DFT results

At the MS-PBEl level, monoclinic Te6 Ti1 V1 Zr1 in #8 (+1.6% biaxial strain in the (001) plane, other dimensions held) shows a magnetization M of 0.19 μB per atom. According to r2SCAN meta-GGA, CdSiBr6 in R-3 has an incompressibility of 28 GPa. At the DFT-LDA level, A15 Mo<sub>3</sub>Si in #223 (+3% biaxial strain in the (001) plane, other dimensions held) shows a calculated E<sub>gap</sub> of 0.00 eV. In experiments on unstrained Mo3Si (Pm-3n), the band gap is 0 eV (a metal, no gap). At the r2SCAN meta-GGA level, orthorhombic H4 Pt1 Sr1 in #71 shows a hole eff. mass (directional harmonic avg.) of 0.490 m₀.